First-principles data

r²SCAN+U run on Ba2Nd2Fe4O11 (space group Cmmm) finished: theoretical density = 6.57 g/cm³, ΔE vs. competing phases = 2 meV per atom
r²SCAN run on BaPt4As6 (space group C2/c) finished: theoretical density = 10.25 g/cm³, ΔE vs. competing phases = -49 meV per atom, atomization energy per atom = 4.58 eV per atom
r²SCAN run on SrBe2P2 (space group I4/mmm), (105) facet finished: γ_surf = 0.7 J/m2
r²SCAN, against HSE06's band edges run on copper selenophosphate (Cu3PSe4) (space group Pmn2_1), germanium in an interstitial position finished: acceptor transition level relative to the valence band maximum = 0.99 eV
r²SCAN+rVV10 run on Li2BaAu (space group R3m) finished: theoretical density = 5.41 g/cm³, ΔE vs. competing phases = 21 meV per atom, atomization energy per atom = 2.69 eV per atom, electronic DOS g(EF) = 0.44 per eV per atom
r²SCAN+rVV10 run on rock-salt tin selenide (space group Fm-3m), neutral vacancy on the selenium sublattice finished: net magnetic moment of the vacancy supercell relative to the pristine supercell = 0.00 Bohr magnetons
r²SCAN run on Sr2Pt2Cd (space group Immm), (101) facet finished: WF = 2.7 eV
r²SCAN+rVV10 run on Y3BiO (space group Pm-3m) (remark: the magnetic order is undecided) finished: total magnetic moment per atom = 0.2 μB/atom
r²SCAN+rVV10 run on orthorhombic silicon disulfide (space group Ibam) finished: V/N = 24 Å³/atom [measured: volume = 24.65 Å³/atom (diffraction)]
an optimally tuned hybrid with spin-orbit coupling run on Y3O4Cl (space group Cmcm) finished: theoretical bandgap = 6.7 eV
r²SCAN+rVV10 run on CaFeC (space group P4/nmm) finished: total magnetic moment per atom = 0.0 μB/atom
r²SCAN+rVV10 run on C6H8N4S (space group P21/c) finished: ΔHf = -0.1 eV per atom
r²SCAN+rVV10 run on Sc2Au2Sn (space group P4/mbm) finished: ΔHf = -0.8 eV per atom
HSE06 run on neodymium formate (Nd(HCO2)3) (space group R3m) (remark: 4f levels left out) finished: theoretical minimum direct band gap = 6.01 eV
r²SCAN run on Co (space group Im-3m), (110) surface finished: WF = 4.9 eV [measured: Co (P63/mmc): work function = 5 eV (approximate mid-value of reported values)]
HSE06 run on Ag8Hg3PdGe4Te8S8 (space group C2) finished: theoretical bandgap = 0.1 eV